Calculations on the (100) surface of orthorhombic AlBr4Li (space group Cmmm, orthorhombic) (thickness t = 16.8 Å) with SCAN yield a calculated smallest direct gap of 1.194 eV.
Calculations on a (11-20)-oriented rhombohedral Li<sub>2</sub>NbBiO<sub>6</sub> surface (space group No. 148) (7.9 Å film) with PBE yield an electron affinity of 6.14 eV.
With PBEsol, we obtain for cubic Ti<sub>6</sub>Ni<sub>7</sub>Ga<sub>16</sub> (space group No. 225) a lattice constant a of 11.74 Å.
Calculations on a (110)-oriented tetragonal Hf<sub>2</sub>VRh surface (space group No. 123) (9.1 Å film) with PBEsol yield a surface energy of 2.11 J/m2.
Calculations on a neutral N-on-Al antisite in InGaAl2N4 (space group P-42m) (32-atom cell) with PBE yield a mean outward shift of the defect site's first shell of neighbours of 0.106 Å and a largest shift of a host atom of 0.378 Å.
With HSE06@PBE, we obtain for cubic MgTe (space group No. 216) a calculated band gap of 3.10 eV. Measurements on it find a band gap of 3.5 eV (quoted in the Experimental column of Table 1).
With PBE, we obtain for a neutral silicon vacancy in orthorhombic tridymite (SiO<sub>2</sub>) (space group No. 20) (36-atom cell) a net spin moment of the cell of 2 μB and a largest spin moment on one atom of 0.839 μB.
With PBE, we obtain for a neutral carbon vacancy in cubic Si<sub>4</sub>GeC<sub>3</sub> (space group No. 215) (32-atom cell, from the pure elements) a formation energy of -0.84 eV.
Calculations on a (11-20)-oriented hexagonal BaNa<sub>9</sub> surface (space group No. 187) (3.9 Å film) with PBE yield a density of states within about 0.2 eV of the Fermi level of 0.631 states/eV per atom.
Calculations on a (001)-oriented Pt2Mo-type VNi<sub>2</sub> surface (space group No. 71) (15.0 Å film) with PBEsol yield a surface energy of 3.07 J/m2.
With PBEsol, we obtain for a zirconium substitutional on niobium in Cr3Si-type Nb<sub>3</sub>Pt (1 in 24) a density of states within about 0.4 eV of the Fermi level of 1.008 states/eV per atom.
Calculations on a 2D form of monoclinic Bi<sub>4</sub>Sb<sub>2</sub>Te<sub>9</sub> (space group No. 8) (1 layer) with PBE+D3(BJ) yield an ionization potential of 5.11 eV.
Calculations on hexagonal Be<sub>3</sub>La<sub>2</sub>As<sub>4</sub> (space group No. 187) with PBE yield a formation energy of -0.59 eV/atom.
Calculations on the (10-11) surface of NbCo6Ge6 (space group P6/mmm) (3.7 Å film) with r2SCAN yield a density of states within about 0.2 eV of the Fermi level of 0.735 states/eV per atom.
With LDA, we obtain for a neutral arsenic vacancy (next to 2 Al and 2 In) in orthorhombic InGaAlAs<sub>3</sub> (space group No. 44) (30-atom cell) a calculated widest gap near the Fermi level of 0.575 eV and a calculated gap between filled and empty levels of 0.000 eV.
Calculations on trigonal ZrSSe (space group No. 156) with PET-OMAD-S+D3(BJ) (machine-learned potential) yield a volume of 21.5 Å³/atom.
Calculations on a 2D form of trigonal HfSSe (space group No. 156) (2 layers) with HSE06 (remark: doubtful) yield an ionization potential of 6.24 eV.
With HSE06@PBE, we obtain for a 2D form of CdI2-type MgI<sub>2</sub> (space group No. 164) (1 layer) a calculated smallest direct gap of 5.059 eV.
Calculations on a (10-10)-oriented trigonal Rb<sub>2</sub>LiRhCl<sub>6</sub> surface (space group No. 164) (17.9 Å film) with r2SCAN yield a calculated band gap of 2.07 eV.
With r2SCAN, we obtain for a (101)-oriented tetragonal TiNiSi<sub>4</sub> surface (space group No. 123) (6.3 Å film) a mean distance to the nearest neighbour of 2.353 Å, a distance between the film's outermost nuclei of 4.693 Å and a shortest distance between two atoms of 2.295 Å.
Calculations on NiAs-type CrSb with r2SCAN (remark: doubtful: it includes the strain energy of another functional's geometry) yield a formation energy of -0.10 eV/atom. As measured, it has a formation enthalpy of -5.999 kJ/mol (powder, 298 K, high-temperature direct synthesis calorimetry).
Calculations on a (10-10)-oriented trigonal Zr<sub>2</sub>TiN<sub>3</sub> surface (space group No. 164) (10.9 Å film) with PBE yield a work function of 3.64 eV.
Calculations on a (0001) surface slab of SrCd<sub>2</sub>P<sub>2</sub> (about 15 Å thick (on the ordered crystal's own axes), with Zn for the outermost Cd) with PBEsol yield an ionization potential of 5.00 eV.
Calculations on trigonal PtCu<sub>5</sub> (space group No. 164) with PBEsol yield a lattice constant a of 2.615 Å, a lattice constant c of 12.37 Å, a density of 11.62 g/cm³, a mean distance to the nearest neighbour of 2.521 Å and a shortest distance between two atoms of 2.500 Å.